Computed values

* hexagonal Li3N (P6/mmm), +1% biaxial strain in the (0001) plane: r2SCAN meta-GGA V/N 11.1 A^3/atom; vs measured: unstrained Li3N (P6/mmm): volume = 11.36 Å³/atom (diffraction)
* triclinic C16H4Cl4N4 (P-1), -0.5% biaxial strain in the (001) plane: r²SCAN+rVV10 V/N 12.3 A^3/atom; vs measured: unstrained C16H4Cl4N4 (P-1): volume = 12.89 Å³/atom (296 K, diffraction)
* Sn7Ge7Si2 (P3m1), -3% biaxial strain in the (10-10) plane: r2SCAN meta-GGA strain energy 21.81 meV per atom, half-trace of the in-plane stress tensor (compression negative) -4.308 GPa
* cyclohexasulfur (S), at 8 GPa: AK13 theoretical Eg (direct) 2.367 eV
* triclinic CuZn2P2O8 (P-1), -3.6% biaxial strain in the (100) plane, other dimensions held: r2SCAN meta-GGA theoretical energy band gap 1.61 eV
* monoclinic Bi3SbO2S4 (Cm), at 3 GPa: DFT-LDA CBM effective mass 0.26 m_0
* orthorhombic BaCaMg4As4 (Cmmm): DFT (PBEsol) median optical excitation energy 3.119 eV
* monoclinic Bi2Te3O10 (C2/c), -0.75% biaxial strain in the (001) plane: HSE06 hybrid DFT theoretical Eg (direct) 4.065 eV
* orthorhombic MnZr3O (Cmcm): DFT (PBEsol) formation energy from the elements -1.21 eV per atom
* B2 TiIr: r²SCAN+rVV10 V/N 14.9 A^3/atom; vs measured: TiIr (P4/mmm): volume = 15.21 Å³/atom (diffraction)
* rhombohedral Mo3Co3Cu (R3m): DFT (PBEsol) electronic DOS in a window of about ±0.2 eV centered on the Fermi energy 1.082 states/eV per atom, spin polarization near EF -5.09 %, maximum local spin moment 0.842 μ_B
* rhombohedral Sb3Te4 (R-3m): r²SCAN+D3(BJ) crystallographic density Dx 6.510 g cm⁻³, average nearest-neighbor distance 3.049 Å, lattice constant a 4.439 Å, lattice constant c 39.27 Å, average Te-site bond length (first coordination sphere) 3.105 Å
* orthorhombic MnMo5 (Cmmm): PET-OMat-S (machine-learned potential) (remark: not the ground state) K0 218 GPa
* LaTaN2O (Fmmm), +1.5% biaxial strain in the (100) plane, other dimensions held: DFT (PBEsol) strain energy 9.709 meV per atom, half-trace of the in-plane stress tensor (compression negative) 8.186 GPa
* cubic MgCr5Te8 (F-43m): HSE06 hybrid DFT (remark: doubtful: it includes the strain energy of another functional's geometry) formation energy from the elements -0.56 eV per atom
* monoclinic NdSiO (C2/m): HISS (remark: not the ground state) maximum local spin moment 2.865 μ_B
* monoclinic LuTi3C3 (Cc): HSE06 hybrid DFT (remark: doubtful: it includes the strain energy of another functional's geometry) formation energy from the elements -0.60 eV per atom
* cubic TaIr7 (Fm-3m): MS-B86bl theoretical energy band gap 0.00 eV
* SrPdNiZn5 (Imm2): PET-OMat-S (machine-learned potential) frequency of the lowest Γ-point optical mode (negative values denote imaginary frequencies) 44.46 cm^-1
* baddeleyite TiO2, on the lattice of VO2: HSE06 hybrid DFT theoretical energy band gap 3.60 eV; vs measured: unstrained TiO2 (tetragonal): band gap = 3.1 eV
* orthorhombic Cu3TlS6 (Cmmm): DFT (PBEsol) V/N 18.2 A^3/atom
* monoclinic Tl2RhCl2Br4 (C2/m): r2SCAN meta-GGA formation energy from the elements -0.87 eV per atom
* tetragonal Co3AgCu3 (I4mm): v2-sregTM electronic DOS in a window of about ±0.2 eV centered on the Fermi energy 0.547 states/eV per atom, spin polarization near EF -49.21 %, maximum local spin moment 1.751 μ_B
* BaLiNiF6 (C2): HSE06 hybrid DFT magnetic moment 0.11 μB per atom
* tetragonal Mo8Ir (I4/mmm): DFT (PBEsol) theoretical energy band gap 0.00 eV
* orthorhombic Fe5Ge2Si (Fmmm): r2SCAN meta-GGA (remark: not the ground state; doubtful: it includes the strain energy of another functional's geometry) formation energy from the elements 0.13 eV per atom
* orthorhombic CO2 (Pnma), at 0.5 GPa: rev-vdW-DF2 V/N 13.7 A^3/atom; vs measured: CO2 (Pa-3) at ambient pressure: volume = 14.82 Å³/atom (150 K, diffraction)
* trigonal HfTi2Te6 (P-31c): HSE06+D3(BJ) (remark: doubtful: it includes the strain energy of another functional's geometry) relative energy vs. the P-31m ordering with 67% heteroatomic pairs -0.918 meV per atom
* monoclinic Ca2CoBiO6 (C2/m): MS-B86bl (remark: doubtful: it includes the strain energy of another functional's geometry) formation energy from the elements -1.65 eV per atom
* orthorhombic YCoAl4 (Cmcm): PET-OMat-S (machine-learned potential) frequency of the lowest Γ-point optical mode (negative values denote imaginary frequencies) 114.4 cm^-1
* KLaTe4 (P4/nbm): PET-OMat-S (machine-learned potential) elastic stiffness coefficient c44 8.04 GPa, ν (Hill average) 0.271, longitudinal sound velocity vl (polycrystalline) 2.805 km s⁻¹, transverse sound velocity vt of the polycrystalline aggregate 1.572 km s⁻¹, Debye temperature (elastic) 155.9 K
* monoclinic KLiMnO2 (C2/m), spins ferromagnetic: HSE06 hybrid DFT maximum local spin moment 4.176 μ_B